When tetragonal AlFe2Zn in P4/mmm, no. 123 is calculated with PET-OMat-S (machine-learned potential), the bulk modulus B is 135 GPa.
When triclinic Co2FeNiPd in P-1, no. 2 is calculated with EAM (force field), the bulk modulus B is 160 GPa.
We ran PET-MAD-S 1.6 (machine-learned potential) on monoclinic Al4NP3 in Cm, no. 8 and found that its bulk modulus B is 99 GPa.
When tetragonal La4Pt4Sr in I4/m, no. 87 is calculated with PBEsol, the bulk modulus B is 54 GPa.
We ran r²SCAN on Ti4NiPt3Ge4 in P-43m and found that its bulk modulus B is 164 GPa.
When Ba2RhPdGa in P4/nmm is calculated with PBEsol, the bulk modulus B is 35 GPa.
We ran PET-MAD-S 1.6 (machine-learned potential) on tetragonal As2BaIrRu in I-4m2, no. 119 and found that its bulk modulus B is 79 GPa.
When M-YTaO4 in C2/c is calculated with MACE-MPA-0+D3(BJ) (machine-learned potential), the bulk modulus B is 158 GPa.
When cubic InNi2Sn3 in Pn-3m, no. 224 is calculated with HSE06, the bulk modulus B is 91 GPa.
We ran SevenNet-0 (machine-learned potential) on rhombohedral CsIO6Sr2 in R3, no. 146 and found that its bulk modulus B is 58 GPa.
When monoclinic CoCu4S7Si2 in C2, no. 5 is calculated with PET-OMat-S+D3(BJ) (machine-learned potential) (remark: not the ground state), the bulk modulus B is 87 GPa.
We ran PBEsol on rhombohedral AlLa2O6Ru in R-3, no. 148 and found that its bulk modulus B is 200 GPa.
When CaAlSi in I41md is calculated with r²SCAN, the bulk modulus B is 65 GPa.
We ran rVV10 on ZrSn2S2Se4 in C2/m and found that its bulk modulus B is 33 GPa.
We ran PET-OMat-S (machine-learned potential) on cubic dinickel boride in Fm-3m, no. 225 and found that its bulk modulus B is 225 GPa. As measured, Ni2B (I4/mcm) has a bulk modulus of 236.8 GPa (powder, high-pressure X-ray diffraction).
We ran MACE-MPA-0 (machine-learned potential) on monoclinic Cd2Co2La4Zn in Pm, no. 6 and found that its bulk modulus B is 46 GPa.
When tetragonal Ag4Sc5Zn in P4/mmm, no. 123 is calculated with PET-OMAD-S (machine-learned potential), the bulk modulus B is 83 GPa.
When tetragonal Mo3Ta8V in I4mm, no. 107 is calculated with PBEsol, the bulk modulus B is 223 GPa.
When monoclinic AgCoCu in C2/m, no. 12 is calculated with EAM (force field), the bulk modulus B is 128 GPa.
When CoPtNi4 in Cmmm is calculated with PBEsol, the bulk modulus B is 236 GPa.
We ran PBEsol on tetragonal BaCuSe2 in P4/nmm, no. 129 and found that its bulk modulus B is 52 GPa.
When Cd2HgSSe2 in I-4m2 is calculated with PBEsol, the bulk modulus B is 55 GPa.
We ran r²SCAN on tetragonal Ba2O6SnTi in P4/mmm, no. 123 and found that its bulk modulus B is 169 GPa.
We ran PET-OMat-S (machine-learned potential) on Al8Si in I4/mmm and found that its bulk modulus B is 77 GPa.
When Hf2TaMoSi2 in Pmn21 is calculated with PET-OMAD-S (machine-learned potential), the bulk modulus B is 170 GPa.
When monoclinic AcBiCs2Te4 in P2/m, no. 10 is calculated with r²SCAN, the bulk modulus B is 25 GPa.
We ran PET-OMat-S (machine-learned potential) on monoclinic Co3IrRhRu2 in Pm, no. 6 and found that its bulk modulus B is 216 GPa.
We ran PET-OMat-S (machine-learned potential) on tetragonal CuNbRu2Ta2 in P4mm, no. 99 (remark: doubtful: it relaxed to a cell whose proportions differ from the given one's by over 8%) and found that its bulk modulus B is 215 GPa.
When AsTeS2 in P1 is calculated with PET-OMat-S+D3(BJ) (machine-learned potential) (remark: doubtful: it relaxed to a cell whose proportions differ from the given one's by over 8%), the bulk modulus B is 13 GPa.
We ran PET-OMAD-S (machine-learned potential) on rhombohedral AuPt2Ru in R-3m, no. 166 and found that its bulk modulus B is 243 GPa.
When monoclinic AgAuTa16 in C2/m, no. 12 is calculated with EAM (force field), the bulk modulus B is 174 GPa.
We ran r²SCAN on tetragonal C2GaInSc4Y2 in I4/mmm, no. 139 (remark: doubtful: differences from other cells or methods may come from unequal k-meshes, smearings or other settings) and found that its bulk modulus B is 97 GPa.